Simulation summary

Within LDA, rhombohedral BaTiO3 (space group R3m) (+1.5% uniaxial strain along [0001]) is found to have a volume of 12.5 Å³ per atom. Measurements on unstrained BaTiO3 (R3m) find a volume of 12.83 Å³/atom (diffraction).
B1 CaTe was studied in rev-vdW-DF2, where its volume equals 31.8 Å³ per atom. Measurements on CaTe (Fm-3m) find a volume of 31.93 Å³/atom (diffraction).
Within SevenNet-l3i5 (machine-learned potential), A15 Nb3Ga (space group Pm-3n) is found to have a volume of 17.6 Å³ per atom. Experiment gives it a volume of 17.21 Å³/atom (diffraction).
Within PBEsol, CaNi2P2 (space group I4/mmm) is found to have a volume of 13.8 Å³ per atom.
Within AM05, AlRu3 (space group Pm-3n) is found to have a volume of 13.7 Å³ per atom.
Within PBEsol, B2 ScCd (space group Pm-3m) is found to have a volume of 21.2 Å³ per atom.
4H-Ag (starting from the P63/mmc structure) was studied in SCC-DFTB (tight binding), where its volume equals 19.3 Å³ per atom. When it is measured, the volume is 18.04 Å³/atom (diffraction).
dolomite MgCaC2O6 (external pressure of 3 GPa) was studied in PET-MAD-S 1.6 (machine-learned potential), where its volume equals 10.3 Å³ per atom. Measurements on MgCaC2O6 (R-3) at ambient pressure find a volume of 10.72 Å³/atom (diffraction).